According to PBEsol, Ta<sub>4</sub>CN<sub>3</sub> (P6<sub>3</sub>/mmc, No. 194) has an atomic volume of 10.7 Å³ per atom. According to r2SCAN, Sr3Mn2TiO9 (P-3m1) has an atomic volume of 11.2 Å³ per atom. At the r2SCAN level, Sc<sub>2</sub>WO<sub>6</sub> (P321, No. 150) shows an atomic volume of 11.7 Å³ per atom. According to r2SCAN, Be<sub>2</sub>CdGe<sub>5</sub>As<sub>2</sub>Te<sub>2</sub> (P-4m2, No. 115) has an atomic volume of 23.5 Å³ per atom. At the r2SCAN level, Pt<sub>5</sub>Cd<sub>3</sub> (I4/mmm, No. 139) shows an atomic volume of 16.5 Å³ per atom. At the r2SCAN level, La<sub>2</sub>MgGeO<sub>6</sub> (Fm-3m, No. 225) shows an atomic volume of 11.6 Å³ per atom. At the r2SCAN level, SrY<sub>3</sub>Si<sub>8</sub>CN<sub>13</sub> (P3, No. 143) shows an atomic volume of 11.7 Å³ per atom. According to r2SCAN, Sr5V3O12I (P63/m) has an atomic volume of 16.7 Å³ per atom. According to r2SCAN+U, Mn<sub>5</sub>Si<sub>3</sub>O<sub>12</sub> (I4<sub>1</sub>/acd, No. 142) has an atomic volume of 10.4 Å³ per atom. In experiments on Mn5Si3O12 (Ia-3d), the volume is 10.40 Å³/atom (diffraction). According to r2SCAN+U, CaCdCo<sub>6</sub>F<sub>16</sub> (I422, No. 97) has an atomic volume of 11.3 Å³ per atom. According to r2SCAN, ZnGe<sub>2</sub>O<sub>5</sub> (P2<sub>1</sub>/c, No. 14) has an atomic volume of 11.9 Å³ per atom. According to r2SCAN, CsZr<sub>5</sub>O<sub>2</sub>N<sub>4</sub> (P-3m1, No. 164) has an atomic volume of 13.5 Å³ per atom. At the r2SCAN level, SrUPt2 (Pmmn) shows an atomic volume of 24.8 Å³ per atom. At the r2SCAN level, Li2Sc2ThZr4N8 (P-3m1) shows an atomic volume of 11.9 Å³ per atom. According to r2SCAN, Sr<sub>8</sub>La<sub>4</sub>Cu<sub>3</sub>O<sub>6</sub>N<sub>6</sub> (Immm, No. 71) has an atomic volume of 17.6 Å³ per atom. According to r2SCAN, Sc<sub>3</sub>Ge<sub>2</sub>N<sub>4</sub> (P-3m1, No. 164) has an atomic volume of 13.2 Å³ per atom. At the HSE06+D3 level, InH<sub>2</sub>F<sub>5</sub> (P2<sub>1</sub>/m, No. 11) shows an atomic volume of 12.9 Å³ per atom. At the PBEsol level, Zr<sub>2</sub>PbB<sub>2</sub> (P-6m2, No. 187) shows an atomic volume of 15.2 Å³ per atom. According to r2SCAN, Na<sub>3</sub>Ta<sub>7</sub>N<sub>12</sub> (C2/m, No. 12) has an atomic volume of 12.0 Å³ per atom. According to r2SCAN+rVV10, MgZrSb<sub>2</sub> (R-3m, No. 166) has an atomic volume of 25.5 Å³ per atom. At the r2SCAN level, Hf4C2S3 (R3m) shows an atomic volume of 16.8 Å³ per atom. At the PBEsol level, Sc<sub>4</sub>SnSe<sub>3</sub> (I4/mmm, No. 139) shows an atomic volume of 20.9 Å³ per atom. According to r2SCAN+U, Tb<sub>3</sub>NiAlO<sub>7</sub> (P6<sub>3</sub>, No. 173) has an atomic volume of 12.1 Å³ per atom. At the r2SCAN level, P<sub>3</sub>O<sub>6</sub>N (P-62c, No. 190) shows an atomic volume of 11.3 Å³ per atom.